First-principles data

1. La2AgAl2 [C2/m]: r²SCAN nearest neighbours (Ag–Al) 2.67 Å, nearest neighbours (La–Ag) 2.93 Å
2. cesium potassium lithium telluride Cs2KLiTe2 [No. 72]: r²SCAN+rVV10 shifted to the HSE06 gap refractive index at long wavelengths 2.05, electronic permittivity 4.21, refractive index at 589 nm 2.18, birefringence at long wavelengths 0.010, birefringence at 589 nm 0.016, Abbe number 10
3. intermetallic Ca2Mg3Au2In [No. 8]: r²SCAN mean Bader basin volume (Ca) 15.6 Å³, mean Bader basin volume (Mg) 12.5 Å³, mean Bader basin volume (Au) 43.3 Å³, mean Bader basin volume (In) 34.4 Å³
4. palladium selenide Pd3Se [No. 63]: r²SCAN interband ε2 (3 eV) 12, interband ε2 (5 eV) 5.9
5. intermetallic MgCrAu14 [No. 123]: r²SCAN plasma frequency 6.24 eV, rms Fermi velocity 8.97 ×10⁵ m/s, resistivity times mean free path 12.1 ×10⁻¹⁶ Ω m², lowest plasma frequency 6.19 eV, highest plasma frequency 6.33 eV, resistivity times mean free path along best axis 11.4 ×10⁻¹⁶ Ω m²
6. LaScGa [Cmcm]: r²SCAN site moments (La) 0.24 μB, site moments (Sc) 0.25 μB
7. KSbBr2F4 [P42/m]: r²SCAN electrons per atom (filled shells, Br 4p) 5.3, band centre from the valence band top (filled shells, Br 4p) -0.75 eV, electrons per atom (filled shells, F 2p) 5.6, band centre from the valence band top (filled shells, F 2p) -3.33 eV
8. intermetallic Zr2CoNi6 [No. 12]: r²SCAN shear modulus 75.6 GPa, Young's modulus 200 GPa, Poisson ratio 0.32, density 8.62 g/cm³, hydrostatic bulk modulus 188 GPa, universal anisotropy index 0.52
9. LiVO(PO4) [Pnma]: r²SCAN+U mean spins with what they induce (V) 1 μB
10. Ba7Rh(BO3)6 [No. 148]: r²SCAN gap slope with pressure -3.5 meV/GPa, calculated gap slope with log volume 0.24 eV, calculated least direct gap slope with log volume 0.09 eV, hydrostatic bulk modulus 69.2 GPa
11. rubidium silver iridium chloride RbAg2IrCl6 [No. 148]: r²SCAN+rVV10 distance to the next valence band 0.00 eV
12. RbBrF2 [No. 194]: r²SCAN electrons per atom (filled shells, Rb 4p) 6.0, band centre from the valence band top (filled shells, Rb 4p) -8.35 eV, electrons per atom (filled shells, Br 4p) 4.6, band centre from the valence band top (filled shells, Br 4p) -1.38 eV, electrons per atom (filled shells, F 2p) 5.5, band centre from the valence band top (filled shells, F 2p) -2.99 eV
13. LiYbNb2O6F [No. 119]: r²SCAN nearest neighbours (Nb–O) 1.77 Å, nearest neighbours (Li–O) 2.11 Å, nearest neighbours (Nb–F) 2.29 Å, nearest neighbours (Yb–O) 2.56 Å
14. copper manganese telluride CuMnTe3 [No. 2]: r²SCAN+rVV10 magnetic moment 0.70 μB/atom
15. rubidium potassium thallium iodide RbKTl2I8 [No. 82]: r²SCAN+rVV10 electrons per atom (filled shells, Tl 6p) 1.5, electrons per atom (filled shells, I 5p) 5.3, band centre from the valence band top (filled shells, I 5p) -1.17 eV
16. strontium tin bismuth arsenide Sr2SnBiAs [No. 11]: r²SCAN+rVV10 shifted to the HSE06 gap refractive index at long wavelengths 3.45, electronic permittivity 11.9, refractive index at 589 nm 4.35, birefringence at long wavelengths 0.721, birefringence at 589 nm 1.183, onset of direct absorption at 1 per μm 0.93 eV
17. potassium hexafluorozirconate [No. 63]: r²SCAN mean Bader charge (K) 0.90 e, mean Bader charge (Zr) 2.88 e, mean Bader charge (F) -0.78 e
18. Sc5HfP6 [C2/m]: r²SCAN formation energy -1.68 eV/atom
19. C16H18CuO10 [No. 2]: r²SCAN+rVV10 volume 9.0 Å³/atom [measured: volume = 9.82 Å³/atom (293 K, diffraction)]
20. intermetallic TlInBi [No. 187]: r²SCAN+rVV10 field gradient Vzz (Bi) 16.3 ×10²¹ V/m², field gradient's asymmetry (Bi) 0.00, quadrupole coupling size (Bi) 166 MHz, highest NQR line (Bi) 27.7 MHz
21. intermetallic Mg2In6Ga [No. 12]: r²SCAN field gradient Vzz (Mg) 0.21 ×10²¹ V/m², field gradient's asymmetry (Mg) 0.56, quadrupole coupling size (Mg) 1.02 MHz, highest NQR line (Mg) 0.290 MHz, field gradient Vzz (Ga) -5.15 ×10²¹ V/m², field gradient's asymmetry (Ga) 0.43
22. PoCl [No. 12]: r²SCAN+rVV10 electrons per atom (filled shells, Po 6p) 3.5, band centre from the valence band top (filled shells, Po 6p) -2.92 eV, electrons per atom (filled shells, Cl 3p) 5.5, band centre from the valence band top (filled shells, Cl 3p) -2.41 eV
23. intermetallic Cu2Au8Sn [No. 12]: r²SCAN colour CIELAB (L*) 84, colour CIELAB (a*) 5, colour CIELAB (b*) 7, colour CIELAB (C*) 9
24. C4H7N5O2 [No. 14]: r²SCAN+rVV10 distance to the next valence band 0.00 eV